DFT results

Co3Ti2Si4 (cobalt titanium silicide) [P-3m1, trigonal] / DFT (PBEsol) / volumetric mass density 5.208 g/cm^3 / average nearest-neighbor distance ⟨dNN⟩ 2.320 Å / a 3.833 Å / unit-cell parameter c 9.641 Å / average Ti-site bond length (10 nearest neighbors) 2.667 Å
WSe2 (tungsten selenide), atomically thin sheet / HSE06@PBE / calculated electronic band gap 2.00 eV
Sb4S3Te3 [C2/m, monoclinic], at 3 GPa / PBE+D3(BJ) / volume per atom 26.4 Å³/atom
Mg2SiGeN4 [Pc, monoclinic], +1.5% biaxial strain in the (010) plane, other dimensions held / PBE+D3 / calculated electronic band gap 3.06 eV
Nb8As3P5 [Cm, monoclinic], +2% biaxial strain in the (001) plane / r2SCAN meta-GGA / a 12.30 Å / cell parameter along the b axis 3.443 Å / unit-cell parameter c 13.38 Å / volumetric mass density 6.871 g/cm^3 / average nearest-neighbor distance ⟨dNN⟩ 2.571 Å / smallest first-neighbour distance of niobium 2.542 Å
Mn4PtO5 (manganese platinum oxide) [P2/m, monoclinic] / r2SCAN meta-GGA / total magnetic moment per atom 0.02 μ_B/atom
WMo3S3Se5 [P3m1, trigonal], +4.5% shear strain between [0001] and [1-100] / PBE+D3(BJ) (remark: doubtful: the gap is so narrow that the bands may be inverted) / directionally averaged hole effective mass (harmonic mean) 1.129 m0
Fe2OSe [R-3m, rhombohedral] / r2SCAN meta-GGA (remark: not the ground state) / DOS within ~0.2 eV of EF 0.607 states/eV per atom / mean Fermi velocity ⟨vF⟩ 2.381 10⁵ m/s / near-EF spin polarization -52.63 % / maximum local spin moment 3.412 Bohr magnetons
RbNbF3 (rubidium niobium fluoride) [Pm-3m, cubic], at 4 GPa / DFT (PBE) / a 4.293 Å / volumetric mass density 4.938 g/cm^3 / average nearest-neighbor distance ⟨dNN⟩ 2.325 Å / smallest first-neighbour distance of fluorine 2.147 Å / longest F–neighbour distance in the first coordination sphere 2.147 Å / ΔV/V0 -4.959 %
Mo3Ir [Pm-3n] / r2SCAN meta-GGA / DOS within ~0.2 eV of EF 1.136 states/eV per atom
intermetallic ScZn5 [P6/mmm, hexagonal] / MACE-MPA-0 (machine-learned potential) / Hill shear modulus 52.61 GPa / isotropic Young's modulus in the Voigt–Reuss–Hill (VRH) scheme 129.4 GPa / elastic modulus C11 134.7 GPa / elastic modulus C12 41.78 GPa / elastic modulus C13 48.10 GPa / elastic modulus C33 180.1 GPa
SrFeCO2 [P4/mmm, tetragonal], +1.2% biaxial strain in the (100) plane / SevenNet-l3i5 (machine-learned potential) / total energy per atom referenced to zero strain 2.419 meV/atom / average in-plane stress (σxx + σyy)/2 (tensile > 0) 2.743 GPa
Ge5Si9 [Cm, monoclinic] / PW91 / directionally averaged hole effective mass (harmonic mean) 0.162 m0
Cs3AuS (cesium gold sulfide) [P63/mmc, hexagonal] / HSE06@PBE / calculated electronic band gap 2.67 eV
W6C5 (tungsten carbide) [C2/m, monoclinic], +1.5% uniaxial strain along [100], other dimensions held / DFT-LDA / average nearest-neighbor distance ⟨dNN⟩ 2.141 Å / smallest first-neighbour distance of tungsten 2.117 Å / longest W–neighbour distance in the first coordination sphere 2.295 Å
Mo7W [Im-3m], -3% uniaxial strain along [001] / DFT (PBEsol) / volume per atom 15.2 Å³/atom
AgInGa2C2 (silver indium gallium carbide) [P-3m1, trigonal], at 3 GPa / DFT (PBE) / DOS within ~0.2 eV of EF 0.214 states/eV per atom
Al2AsP [P-4m2] / DFT (PBE) (remark: without LO-TO splitting) / highest Γ-point phonon frequency 405 cm-1
GaInO3 (gallium indium oxide) [R3c, rhombohedral], +3% biaxial strain in the (0001) plane / DFT (PBE) / volume per atom 11.9 Å³/atom [measured: unstrained GaInO3 (P63/mmc): volume 11.42 Å³/atom (diffraction)]
intermetallic BiPd [Cmc21, orthorhombic], +1.6% biaxial strain in the (100) plane, other dimensions held / WC / DOS within ~0.4 eV of EF 0.454 states/eV per atom
La4MgOS6 [P63mc, hexagonal], on the lattice of La4MnOS6 / DFT (PBE) / calculated minimum direct energy gap 2.814 eV
Na4NBr [P-6m2], on the lattice of Na4NCl / DFT (PBE) / average nearest-neighbor distance ⟨dNN⟩ 2.589 Å / average Br-site bond length (3 nearest neighbors) 2.509 Å
Al4PAs2Sb [Pm, monoclinic] / PET-MAD-S 1.6 (machine-learned potential) / volume per atom 23.8 Å³/atom
Ti2NbVO8 (titanium niobium vanadium oxide) [Cmm2, orthorhombic] / MACE-MPA-0 (machine-learned potential) / Hill shear modulus 78.66 GPa / isotropic Young's modulus in the Voigt–Reuss–Hill (VRH) scheme 203.7 GPa
Li2Sr6SbAsO12 [R-3, rhombohedral], +1.6% biaxial strain in the (11-20) plane / DFT (PBEsol) / total energy per atom referenced to zero strain 3.953 meV/atom / average in-plane stress (σxx + σyy)/2 (tensile > 0) 2.880 GPa
CdBe3F8 (cadmium beryllium fluoride) [C2/m, monoclinic] / DFT (PBEsol) / lowest Γ-point phonon frequency excluding acoustic modes (imaginary reported as negative) -366.6 cm-1 / mean high-frequency relative permittivity 2.478 / zero-frequency electronic refractive index (directional average) 1.574
Bi2RuFeO6 (bismuth ruthenium iron oxide) [R3, rhombohedral], -3.6% biaxial strain in the (0001) plane, other dimensions held / DFT (PBEsol) / total magnetic moment per atom 0.37 μ_B/atom
intermetallic Zr3Ga2 [P4/mbm, tetragonal] / DFT (PBE) / volumetric mass density 6.841 g/cm^3 / average nearest-neighbor distance ⟨dNN⟩ 2.729 Å / a 7.364 Å / unit-cell parameter c 3.698 Å / average distance from the Zr site to its first coordination shell 2.879 Å [measured: a = 7.349, c = 3.692 Å (U3Si2 type)]
BiPF10 [P-1, triclinic] / PBE0@PBE / calculated electronic band gap 4.80 eV
ZrNb2N3 (zirconium niobium nitride) [Immm, orthorhombic] / DFT (PBE) / DOS within ~0.2 eV of EF 0.389 states/eV per atom
SnSi3 (tin silicide) [P-4m2, tetragonal], on the lattice of GeSi3 / GFN1-xTB (tight binding) / elastic modulus C11 155.6 GPa / elastic modulus C12 80.11 GPa / elastic modulus C13 99.52 GPa / elastic modulus C33 140.8 GPa / elastic modulus C44 -25.88 GPa
NbWSe3Te [P3m1, trigonal], +2.25% biaxial strain in the (0001) plane, other dimensions held / DFT-LDA / DOS within ~0.2 eV of EF 0.568 states/eV per atom